Fe5Ni7 [C2/m], (100) slab, 15.8 Å thick film by GGA-PBEsol => work function φ 4.75 eV
TaPt [Pmma], (100) slab, 16.1 Å thick film by r²SCAN => work function φ 4.89 eV
Ti3AuAl2 [Cmmm], (100) surface, 7.8 Å film by r²SCAN => work function φ 4.06 eV
TiNbO4 [I41md], (110) surface, 4.7 Å film by HISS (remark: doubtful: this k-mesh is coarse for a metal) => work function φ 4.20 eV
YAu4 [C2/m], (100) surface, 10.0 Å film by GGA-PBEsol => work function φ 4.56 eV
diyttrium carbide [Fd-3m], (001) slab, 10.2 Å thick film by MS0 => work function φ 2.84 eV [experimental value: Y2C (R-3m): work function 2.9 eV (polycrystal, photoelectron spectroscopy)]
IrPtGe2 [P21/m], (001) slab, 12.4 Å thick film by r2SCAN+SOC => work function φ 4.57 eV
Pd2In3, (100) film, about 11 Å thick, with Tl for the outermost In by HSE => work function φ 4.30 eV
Pd5Zn2Al [I4/mmm], (100) slab, 8.0 Å thick film by HSE (remark: doubtful) => work function φ 4.55 eV
CoCu [R-3m], (11-20) surface, 5.0 Å film by HSE => work function φ 4.31 eV
YIr2P2, (100) film, about 8 Å thick (on the ordered crystal's own axes), with Rh for the outermost Ir by GGA-PBEsol => work function φ 4.24 eV
La3Cu2 [I4/mmm], (101) slab, 3.6 Å thick film by r²SCAN => work function φ 2.65 eV
OsO2Cl2, Se_{Cl} defect in a sheet, 1/8 substitution by GGA-PBEsol (remark: doubtful) => work function φ 6.63 eV
Zr2CoGa [P21/m], (010) slab, 5.6 Å thick film by GGA-PBEsol => work function φ 4.00 eV
TiMo2 [P-3m1], (0001) slab, 8.3 Å thick film by HSE03 => work function φ 3.71 eV
BaIr2As2 [I4/mmm], (100) slab, 8.1 Å thick film by GGA-PBEsol => work function φ 3.65 eV
Nb3Se4 [P63/m], (0001) slab, 3.4 Å thick film by MS0 => work function φ 4.47 eV
SrMg2In6 [Immm], (100) slab, 4.4 Å thick film by r2SCAN+SOC => work function φ 3.47 eV
La3Al2Sn2 [Immm], (100) slab, 6.6 Å thick film by HSEsol => work function φ 3.56 eV
TiPt2 [Immm], (010) slab, 7.5 Å thick film by DFT-LDA => work function φ 4.42 eV
Mg4In3Ga [P4/mmm], (110) slab, 4.5 Å thick film by DFT-LDA => work function φ 4.05 eV
TiNb2Ru3 [P-3m1], (11-20) surface, 6.6 Å film by AM05 => work function φ 4.13 eV
AuCu5, (10-10) film, film thickness ca. 12 Å, Miller–Bravais indices {11-20} in the hexagonal parent, Ag substitution at the outermost Cu positions by SOGGA => work function φ 4.23 eV
IrCo2Ni [P-6m2], (11-20) slab, 7.8 Å thick film by HSE => work function φ 4.28 eV